Formula, Space group, Functional, Remark, Magnetic moment [μB per atom], lab value
Mn3In3TiSbO12, #198, r2SCAN+U, the magnetic order is undecided, 0.00, -
Cu2Si2O5, #5, r2SCAN+U+rVV10, -, 0.00, -
Ca2As, #139, r2SCAN+rVV10, -, 0.00, -
Sc3Nb3F20, #1, r2SCAN meta-GGA, -, 0.00, -
calcium orthovanadate (Ca3V2O8), #70, r2SCAN meta-GGA, -, 0.00, -
Mo4NiC2, #139, r2SCAN meta-GGA, -, 0.00, -
K2ZnO2, Ibam, r2SCAN+rVV10, -, 0.00, -
LaTa4O12, Im-3m, r2SCAN meta-GGA, the magnetic order is undecided, 0.06, -
Cd2TeSe, P-4m2, HSE06+D3, -, 0.00, -
Ba2Pt3Ag6Cd8, #166, r2SCAN-L, -, 0.00, -
TaMnSi, #62, r2SCAN meta-GGA, -, 0.69, -
Gd2ScGaO6, #14, HSE06 hybrid DFT, -, 0.00, -
Sc4Si3, I-43d, r2SCAN meta-GGA, -, 0.00, -
YCo4Al, #66, r2SCAN meta-GGA, -, 1.05, "YCo4Al (alloy, P6/mmm): saturation moment per atom 0.7 μB (4 K, magnetisation to 9 T)"
Sc3Ti2B4C2H2, R-3m, r2SCAN meta-GGA, -, 0.00, -
Nd3As3Se2, #12, r2SCAN+rVV10, 4f moments left out, 0.00, -
PtTi2O6, #62, r2SCAN+U, -, 0.00, -
TiSnF6, #215, r2SCAN meta-GGA, -, 0.00, -
Y3Ru2ZnN, #227, r2SCAN meta-GGA, -, 0.00, -
Zr3Tl2C2, #194, DFT (PBEsol), -, 0.00, -
RbPt2IrSe6, #12, r2SCAN+rVV10, -, 0.00, -
WReAl2Ge2, P4mm, DFT-LDA, -, 0.00, -
Re2BC, #187, r2SCAN meta-GGA, -, 0.00, -
Ti2CN, #166, DFT (PBEsol), -, 0.00, -
Ni2Al5Se2, #166, r2SCAN meta-GGA, -, 0.00, -
FeGa7N8, #156, r2SCAN meta-GGA, -, 0.00, -
CaCu7O12, #204, r2SCAN meta-GGA, -, 0.00, -
PdGe2, #64, r2SCAN meta-GGA, -, 0.00, -
ScAuGe, P63mc, r2SCAN meta-GGA, -, 0.00, -
Hf19C12Te5, #189, r2SCAN meta-GGA, -, 0.00, -
Hf9N10H2, P-1, r2SCAN meta-GGA, -, 0.00, -
Rh16(BO3)15(NO3), #146, B3LYP, -, 0.00, -